| compound | space group | system | method | remark | ω$_{max}$(Γ) [cm⁻¹] | experimental value |
|---|---|---|---|---|---|---|
| nickel iron antimonide (Ni$_{6}$FeSb) | Cmmm, #65 | - | GGA-PBEsol | without LO-TO splitting | 294 | - |
| YRu | Pm-3m | - | HSE06 hybrid DFT | without LO-TO splitting | 168 | - |
| NiCuAl | Cmcm | +1.2% biaxial strain in the (010) plane | PET-OMat-S (machine-learned potential) | without LO-TO splitting | 326 | - |
| Cd-In compound Cd$_{3}$In | Pm$\bar{3}$m, #221 | - | PET-OMAD-S (machine-learned potential) | without LO-TO splitting | 119 | - |
| Sc$_{5}$SbBi$_{4}$ | Immm, #71 | - | r2SCAN meta-GGA | without LO-TO splitting | 210 | - |
| Ba$_{2}$SeH$_{2}$ | P$\bar{3}$m1, #164 | at 8 GPa | r2SCAN meta-GGA | without LO-TO splitting | 881 | - |
| Ti-Mo-Co compound Ti$_{3}$Mo$_{2}$Co | P4/mmm, #123 | - | GGA-PBEsol | without LO-TO splitting | 296 | - |
| scandium indium nitride (ScInN$_{2}$) | R3m, #160 | - | GGA-PBEsol | without LO-TO splitting | 587 | - |
| Ir-Cu compound Ir$_{7}$Cu | Fm$\bar{3}$m, #225 | - | GGA-PBEsol | without LO-TO splitting | 215 | - |
| Hf4GaSnN2 | P-6m2 | - | MACE-MPA-0 (machine-learned potential) | without LO-TO splitting | 332 | - |
| Sr2PtZnN | P4/mmm | - | MACE-MPA-0 (machine-learned potential) | without LO-TO splitting | 638 | - |
| bismuth niobium oxide (BiNbO$_{4}$) | Cmc2$_{1}$, #36 | +2.25% uniaxial strain along [010] | r2SCAN meta-GGA | without LO-TO splitting | 881 | unstrained BiNbO4 (Pnna): highest zone-centre phonon = 894 cm⁻¹ (powder, Raman scattering at room temperature) |
| Co-Sn-Pb compound Co$_{2}$Sn$_{3}$Pb | Fmm2, #42 | - | r2SCAN meta-GGA | without LO-TO splitting | 206 | - |
| cobalt bismuth sulfide (CoBiS) | Pmn2$_{1}$, #31 | - | HSE06 hybrid DFT | without LO-TO splitting | 341 | - |
| Sc-Pd-Ag compound ScPd$_{2}$Ag | P4/mmm, #123 | - | PET-OMat-S (machine-learned potential) | without LO-TO splitting | 200 | - |
| Ta-Nb-W compound TaNbW$_{2}$ | Fm$\bar{3}$m, #225 | - | GGA-PBEsol | without LO-TO splitting | 236 | - |